Computed values

With r²SCAN, we obtain for monoclinic NbVO5 (Cm, #8) a cell length a of 12.28 Å, a b lattice parameter of 3.703 Å, a unit-cell edge length c of 4.036 Å, a theoretical density of 4.052 g/cm³, an average nearest-neighbor distance of 1.760 Å and a conventional-cell β of 90.77 °.
Calculations on a freestanding sheet of monoclinic bismuth bromide (C2/m, #12) (1 monolayer) with PBE+D4 (remark: doubtful: it includes the strain energy of another functional's geometry) yield an E_form of -0.92 eV/atom.
Calculations on Al5P4As (I-4) with PET-OMAD-S+D3(BJ) (machine-learned potential) (remark: without LO-TO splitting) yield a highest optical phonon frequency at Γ of 442 cm-1.
Calculations on Ta_Zr in tetragonal zirconia (P42/nmc, #137) (25% Ta-doped) with PBEsol (remark: doubtful: the moment doesn't fit the electron count, so bands are partly filled on this k-mesh) yield a net spin magnetic moment per cell of 0.889 μ_B and a maximum site-projected spin moment of 0.551 μ_B.
With r²SCAN, we obtain for tetragonal diiron arsenide (P4/nmm, #129) a total magnetic moment per atom of 1.63 μ_B/atom.
Calculations on the ferroelectric sodium nitrite(010) surface (5.4 Å thick film) with r²SCAN yield an ionisation energy of 6.71 eV.
With WC, we obtain for V_C^{×} (site 1 of 6) in trigonal PbSi5C6 (P3m1, #156) (36-atom host supercell, chemical potentials taken from the elemental phases) (remark: doubtful: it includes the strain energy of another functional's geometry) an E_f of -2.23 eV.
With LDA, we obtain for a (110) thin film of nickel monoaluminide (thickness ≈ 14 Å, Mg substituted for the outermost Al) a calculated VBM–CBM gap of 0.00 eV.
Calculations on zinc blende gallium antimonide (F-43m, #216) with PET-OMat-S (machine-learned potential) yield a Hill shear modulus of 30.31 GPa, an E_VRH of 74.43 GPa, an elastic tensor component C11 of 74.32 GPa, an elastic tensor component C12 of 31.20 GPa, an elastic tensor component C44 of 38.08 GPa and a polycrystalline Poisson's ratio ν (Hill average) of 0.228. In experiments on GaSb (F-43m), the shear modulus is 34.2 GPa (isotropic average of measured elastic constants), the Young's modulus is 85 GPa (polycrystal, 298 K), the C11 is 88.39 GPa (single crystal, 298 K), the C12 is 40.33 GPa (single crystal, 293 K, ultrasonic), the C44 is 43.4 GPa and the Poisson's ratio is 0.3 (sphalerite).
With LDA, we obtain for the rhombohedral GaAlSb2(11-20) surface (R3m, #160) (6.5 Å thick film) an average nearest-neighbor distance of 2.634 Å, a geometric slab thickness excluding atomic radii of 4.869 Å and a shortest interatomic contact of 2.615 Å.
Calculations on O_i^{×} in orthorhombic Ge3Si3N8 (Imm2, #44) (28-atom host supercell) with HSE06@PBE yield a calculated widest gap in the density of states around E_F of 2.350 eV and a calculated energy separation between the highest filled and lowest empty states of 2.350 eV.
With HSE06@PBE, we obtain for a freestanding sheet of CdI2-type hafnium disulfide (1 monolayer) a calculated E_g (direct) of 3.162 eV.
With PBE, we obtain for the orthorhombic IrPtSi2(100) surface (Pmn21, #31) (3.5 Å thick film) a N(E) within ~0.4 eV of E_F of 0.601 states/eV per atom.
Calculations on the rhombohedral Ti2CO(11-20) surface (R-3m, #166) (7.5 Å thick film) with PBEsol yield a specific surface energy of 2.91 J m⁻².
With RPBE, we obtain for Cl_Te in a sheet of HfTeS2 (12.5% Cl-doped) (remark: doubtful) a work function Φ of 4.89 eV.
With PBEsol, we obtain for a neutral Al-on-Ga antisite in Ga2Al3Sb5 (Imm2) (30-atom cell, from the pure elements) an E_f of 0.02 eV.
Calculations on B_Si in tetragonal SnSi4Ge5 (I-4, #82) (8.33% B-doped) with PBE yield a calculated widest gap in the density of states around E_F of 0.446 eV and a calculated energy separation between the highest filled and lowest empty states of 0.000 eV.
Calculations on a neutral Ru-on-Al antisite in RuAl2 (I4/mmm) (27-atom cell, Al-rich) with WC (remark: doubtful: it includes the strain energy of another functional's geometry) yield an E_f of 3.81 eV.
Calculations on monoclinic Ga2PSb (Cm, #8) with HSE06 (remark: doubtful: the step to a band edge, which was taken from another method's bands, may not hold here) yield a calculated VBM–CBM gap of 0.00 eV.
Calculations on V_Pb^{×} (site 3 of 5) in triclinic Pb5CdS5Te (P1, #1) (24-atom host supercell, chemical potentials taken from the elemental phases) with RPBE (remark: doubtful: it includes the strain energy of another functional's geometry) yield an E_f of 2.45 eV.
With LDA, we obtain for the rhombohedral ZnGePAs(11-20) surface (R3m, #160) (7.8 Å thick film) a calculated VBM–CBM gap of 0.34 eV.
Calculations on a (100) film of RuO2 (about 11 Å thick, with Se for the outermost O) with PBE yield a calculated VBM–CBM gap of 0.00 eV.
With PBEsol, we obtain for a (100) thin film of indium antimonide (thickness ≈ 8 Å, Bi substituted for the outermost Sb) a work function Φ of 4.38 eV.
Calculations on trigonal In9Al2GaTe3Se9 (P31m, #157) with PBE0 (remark: doubtful: it includes the strain energy of another functional's geometry) yield an excess enthalpy over a mechanical mixture of P3m1 In3GaTeSe3 and P3m1 In3AlTeSe3 of -0.619 meV atom⁻¹.
Calculations on V_Ti^{×} (site 2 of 2) in monoclinic HfTiSi3Ge (Cm, #8) (24-atom host supercell) with PBEsol yield a N(E) within ~0.4 eV of E_F of 0.299 states/eV per atom.
With PBE, we obtain for cubic Mg3CdO4 (Pm-3m, #221) (remark: doubtful: it includes the strain energy of another functional's geometry) an excess enthalpy over a mechanical mixture of Fm-3m MgO and Fm-3m CdO of 117.8 meV atom⁻¹.
Calculations on the rhombohedral potassium chromium disulfide(11-20) surface (R-3m, #166) (5.4 Å thick film) with PBE yield a maximum site-projected spin moment of 3.093 μ_B.
With LDA, we obtain for V_Te^{×} (site 1 of 4) in monoclinic W3MoSe4Te4 (Pm, #6) (24-atom host supercell, chemical potentials taken from the elemental phases) (remark: doubtful: it includes the strain energy of another functional's geometry) an E_f of 2.99 eV.
Calculations on hexagonal LaPt5 (P6/mmm, #191) with PBEsol yield a volume per atom of 18.2 Å³ per atom. In experiments on it, the volume is 18.42 Å³/atom (diffraction).
Calculations on a freestanding sheet of monoclinic ZrVSe2Te2 (Pm, #6) (2-layer-thick film) with LDA yield a N(E) within ~0.2 eV of E_F of 0.608 states/eV per atom, a spin polarization near E_F of 53.64 % and a maximum site-projected spin moment of 1.058 μ_B.
Calculations on monoclinic Sb4S3Te3 (Cm, #8) with MACE-MPA-0+D3(BJ) (machine-learned potential) yield a volume per atom of 27.3 Å³ per atom.
With r2SCAN+SOC, we obtain for C_N (next to 3 Hf and 3 Zr) in monoclinic HfZrN2 (C2/m, #12) (6.25% C-doped) a N(E) within ~0.4 eV of E_F of 0.297 states/eV per atom.